DFT results

* SrGe₂Br₆ (No. 12): hybrid DFT (HSE06) calculated band gap E_g 3.28 eV
* Au₂In₂BiSb (No. 160): hybrid DFT (HSE06) calculated band gap E_g 0.00 eV
* MnNi₇ (No. 225), -2.25% biaxial strain in the (001) plane: hybrid DFT (HSE06) calculated band gap E_g 0.00 eV
* ZrTiSe₄ (No. 10): r2SCAN+rVV10 (remark: doubtful: so small a gap may close between the k-points) calculated band gap E_g 0.03 eV
* beta-MgCl₂: DD-RSH-CAM calculated band gap E_g 8.75 eV; vs observed: MgCl2 (R-3m): band gap = 9.2 eV
* AlB2-type YB₂: rMS-RPBEl calculated band gap E_g 0.00 eV; vs observed: band gap = 0 eV (metallic, no gap)
* Nb₂AuC (No. 160): hybrid DFT (HSE06) calculated band gap E_g 0.00 eV
* SrZnIn₂Sn (No. 107): DFT-PBEsol calculated band gap E_g 0.00 eV
* SrOs₂O₆ (No. 162): hybrid DFT (HSE06) calculated band gap E_g 0.22 eV
* FrNa₂AsS₄ (No. 121), +2.25% biaxial strain in the (100) plane, other dimensions held: hybrid DFT (HSE06) calculated band gap E_g 3.31 eV
* In₂GaAlN₄ (No. 160): GW (G0W0 from r2SCAN) calculated band gap E_g 1.44 eV
* Li₃LaSb₂ (No. 164): DFT (r2SCAN) calculated band gap E_g 0.43 eV
* CGe2Si5 (I-42m), +2.25% shear strain between [110] and [001]: GW (G0W0 from HSE06) calculated band gap E_g 0.86 eV
* fluorite-type SrCl2 (Fm-3m), -1.2% biaxial strain in the (111) plane: evGW0@r2SCAN calculated band gap E_g 8.04 eV; vs observed: unstrained SrCl2 (Fm-3m): band gap = 7.5 eV (Cl K and L2)
* AuSH (P-1): HISS calculated band gap E_g 1.47 eV
* KAg₂SbSe₄ (No. 121): HISS calculated band gap E_g 1.53 eV
* MgSiAsP (No. 24): SOGGA calculated band gap E_g 1.08 eV
* In3Ga2Al2Sb7 (I-4m2): hybrid DFT (HSE06) calculated band gap E_g 0.78 eV
* β-cristobalite SiO₂ (No. 122), +3% biaxial strain in the (110) plane: evGW@r2SCAN calculated band gap E_g 9.86 eV; vs observed: unstrained SiO2 (quartz, P3121): band gap = 9.0 eV (approximate)
* Ga3AlN4 (P-43m): hybrid DFT (HSE06) calculated band gap E_g 3.64 eV; vs observed: Ga3AlN4 (alloy, P63mc): band gap = 3.95 eV (film, 106 nm, 300 K, spectroscopic ellipsometry)
* LiPF₆ (No. 225): DD-PBE0 calculated band gap E_g 15.33 eV
* CaPtN (P42/mmc): hybrid DFT (HSE06) calculated band gap E_g 0.00 eV
* PbSnSeS (No. 25): DFT-PBEsol calculated band gap E_g 0.00 eV
* cubic TiS2 (Fd-3m): DFT (r2SCAN) calculated band gap E_g 0.00 eV; vs observed: TiS2 (1T, P-3m1): band gap = 0.17 eV